AlSCl (Iba2) | r²SCAN+rVV10 | average volume per atom: 24.6 Å³ per atom
half-Heusler ScPtSb (F-43m) | GGA-PBE | average volume per atom: 21.8 Å³ per atom
KLiMg2H6 (C2/m) | HSE | average volume per atom: 14.3 Å³ per atom
Y3Si2O6Cl5 (C2/m) | r²SCAN | average volume per atom: 19.4 Å³ per atom [measured: volume = 19.24 Å³/atom (diffraction)]
K(NH3)BH4 (R3m) | GGA-PBE | average volume per atom: 11.3 Å³ per atom
KCuCl3 (C2/m) | HSE | average volume per atom: 29.6 Å³ per atom [measured: KCuCl3 (P21/c): volume = 24.06 Å³/atom (diffraction)]
MnMo2N3 (P4/mmm) | r²SCAN | average volume per atom: 10.9 Å³ per atom
iridarsenite (IrAs2) (P21/c) | GGA-PBE | average volume per atom: 18.0 Å³ per atom [measured: volume = 17.34 Å³/atom (diffraction)]
Cs2PbCdBr6 (Fm-3m) | r²SCAN+rVV10 | average volume per atom: 36.7 Å³ per atom
Mn2SbO6 (P42/mnm) | r²SCAN | average volume per atom: 10.4 Å³ per atom
RbGdPt6B2 (P6/mmm) | r²SCAN | average volume per atom: 21.2 Å³ per atom
K2S (P6_3/mmc) | HSEsol | average volume per atom: 27.6 Å³ per atom [measured: K2S (Fm-3m): volume = 33.65 Å³/atom (diffraction)]
VOCl2 (Imm2) | r²SCAN+U | average volume per atom: 19.8 Å³ per atom
RbCrICl2 (Pc) | r²SCAN+U | average volume per atom: 30.8 Å³ per atom
K2CuAuCl6 (C2/m) | HSEsol | average volume per atom: 27.4 Å³ per atom
CrO2H (Pnnm) | r²SCAN | average volume per atom: 7.6 Å³ per atom [measured: CrO2H (Pmn21): volume = 7.82 Å³/atom (diffraction)]
Li2Mg(CO3)2 (P-1) | r²SCAN | average volume per atom: 9.3 Å³ per atom
CsP2ON3 (Imma) | r²SCAN+rVV10 | average volume per atom: 14.3 Å³ per atom
La2GeI2 (P-3m1) | r²SCAN+rVV10 | average volume per atom: 37.7 Å³ per atom [measured: volume = 37.29 Å³/atom (diffraction)]
LaNd2Ta3O12 (Cmc21) | r²SCAN | average volume per atom: 13.5 Å³ per atom
CsIn2I6 (F222) | GGA-PBE | average volume per atom: 129.0 Å³ per atom
Fe2O(BO3) warwickite (P2_1/c) | r²SCAN+U | average volume per atom: 10.0 Å³ per atom [measured: volume = 9.83 Å³/atom (diffraction)]
Pd2PtAg (P4/mmm) | r²SCAN | average volume per atom: 15.5 Å³ per atom
PbCrO4 (I41/amd) | GGA-PBE | average volume per atom: 16.3 Å³ per atom [measured: PbCrO4 (P21/c): volume = 14.62 Å³/atom (diffraction)]